Crystal	Symmetry	System	Method	Result	experiment
tetragonal AgGaS$_2$	-	(110) slab, thickness t = 8.2 Å	PET-MAD-S 1.6 (machine-learned potential)	surface formation energy 0.46 J/m2	-
zinc-blende ZnS	-	neutral S self-interstitial, Zn-rich case, periodic cell with 32 atoms	PET-OMat-S (machine-learned potential)	ΔE$_f$ 4.01 eV	-
cuprite Cu$_2$O	-	(111) slab, thickness t = 9.8 Å	PBE+D3	ionisation energy 4.81 eV	ionisation energy = 5.54 eV (cuprite, simple cubic, (111) face, 300 K, photoemission with 6 eV laser light)
IrCu2Al3	Cmmm	(010) surface, 18.8 Å film	r2SCAN meta-GGA	work function 4.81 eV	-
BeCd2Te3	Imm2	-	r2SCAN meta-GGA	computed band gap E$_g$ 1.71 eV	-
NiSi2	Fm-3m	(111) surface, 6.2 Å film	SevenNet-0 (machine-learned potential)	surface formation energy 0.82 J/m2	-
cubic Na$_3$Bi	-	(110) slab, thickness t = 16.1 Å	r2SCAN meta-GGA	surface formation energy 0.38 J/m2	-
GePb$_3$C$_3$Sn	No. 156	-	r²SCAN+rVV10	N(E) within ~0.2 eV of E$_F$ 0.144 states/eV per atom	-